Simulation summary

Within QSGW, HgZnSi2As4 (space group I-4) is found to have a minimum direct band gap (QSGW) of 1.85 eV.
rhombohedral NbNaO3 (space group R3c) was studied in QSGW, where its minimum direct band gap (QSGW) equals 5.77 eV. In the lab, NbNaO3 (Pbcm) shows a smallest direct gap of 4.45 eV (295 K, spectroscopic ellipsometry).